Calculated properties

We ran r2SCAN+U on Mo5Ba2O10 (P-1, triclinic) and found that its average volume per atom is 15.8 Å^3/atom.
We ran r2SCAN on Fe3O4 (Cmcm) and found that its average volume per atom is 9.6 Å^3/atom. As measured, Fe3O4 (Fd-3m) has a volume of 10.57 Å³/atom (293 K, diffraction).